Calculated properties

- rhombohedral Sb (space group R-3m), +3% biaxial strain in (10-10), no Poisson relaxation: hybrid DFT (HSE06) calculated band gap 0.00 eV; vs experiment: unstrained Sb (amorphous): band gap 0.1 eV
- monoclinic HfMo2O8 (space group C2/c), ε_[100] = +3%, uniaxial: DFT (r2SCAN) calculated band gap 3.32 eV
- CaIr2SiGe (space group I4mm): hybrid DFT (HSE06) calculated band gap 0.00 eV
- tetragonal InAl2P3 (space group I-4m2): DD-PBE0 calculated band gap 2.16 eV
- ZnInAlTe4 (space group I-4): SCAN calculated band gap 1.39 eV
- rhombohedral La4Mg3Ga (space group R-3m): HSEsol calculated band gap 0.00 eV
- triclinic Cs2KLa3Te3Se3 (space group P1): r²SCAN+D3(BJ)-ATM calculated band gap 2.23 eV
- wurtzite BP (space group P63mc), +3% uniaxial strain along [11-20]: GFN1-xTB (tight binding) calculated band gap 2.27 eV; vs experiment: unstrained BP (zinc blende, F-43m): band gap 2.0 eV
- monoclinic Sr2Hf2ZrO8 (space group C2/m): WC calculated band gap 4.05 eV
- monoclinic AgP2 (space group P21/c): SCAN+rVV10 calculated band gap 0.83 eV
- hexagonal YAlGe (space group P-6m2): r²SCAN+D3(BJ)-ATM calculated band gap 0.00 eV
- orthorhombic HfSnGe2O8 (space group Imm2): HSEsol calculated band gap 3.38 eV
- CaO2 (space group Pna21), -3% biaxial strain in the (001) plane: hybrid DFT (HSE06) calculated band gap 5.85 eV
- C15 NdPt2: hybrid DFT (HSE06) calculated band gap 0.00 eV
- hexagonal Zr3Pt2RuZn3 (space group P-62m): HISS calculated band gap 0.00 eV
- orthorhombic Ga3AlP2As2 (space group Pmm2), at 1 gigapascals: r²SCAN+D3(BJ) calculated band gap 1.50 eV
- triclinic KCdSbBr5Cl (space group P1): hybrid DFT (HSE06) calculated band gap 3.80 eV
- anatase TiO2 (space group I41/amd), uniaxial ε_[110] = +1.5%, ε⊥ = 0: TPSS calculated band gap 2.14 eV; vs experiment: unstrained TiO2 (I41/amd): band gap 3.4 eV
- monoclinic Ti3C2 (space group C2/m): DFT (PBEsol) calculated band gap 0.00 eV
- tetragonal VIr2Rh (space group P4/mmm), (110)-plane biaxial strain: -1%: hybrid DFT (HSE06) calculated band gap 0.00 eV
- orthorhombic CsAuS (space group Cmcm): hybrid DFT (HSE06) calculated band gap 2.69 eV
- rhombohedral Sc2As2STe5 (space group R3m): hybrid DFT (HSE06) calculated band gap 1.22 eV
- orthorhombic KCuCdS2 (space group Cmme): DD-r²SCANH calculated band gap 3.74 eV
- rhombohedral AcScF6 (space group R-3m), at 8 gigapascals: DFT (PBEsol) calculated band gap 6.57 eV
- tetragonal In3GaAl2As6 (space group P-4m2), constrained to the In3GaAl2Sb6 lattice: DFT (PBEsol) calculated band gap 0.00 eV
- Ti2Pt2GeSi (space group R3m): PBE0 calculated band gap 2.35 eV
- ScLa (space group P-3m1): DFT (PBEsol) calculated band gap 0.00 eV
- Zn4As2IBr (space group I-4): M06-SX calculated band gap 2.28 eV
- CsRbH4N2 (space group Pm), +1.5% biaxial strain in the (001) plane: hybrid DFT (HSE06) calculated band gap 3.28 eV
- Ba4SeS2Te (space group Pmmm), +0.5% uniaxial strain along [001]: DFT (r2SCAN) calculated band gap 2.22 eV
- cubic LaNbAl4 (space group F-43m): DFT (LDA) calculated band gap 0.00 eV
- tetragonal MgFeNi2C (space group P4/mmm), ε_[100] = -1.5%, uniaxial: DFT (r2SCAN) calculated band gap 0.00 eV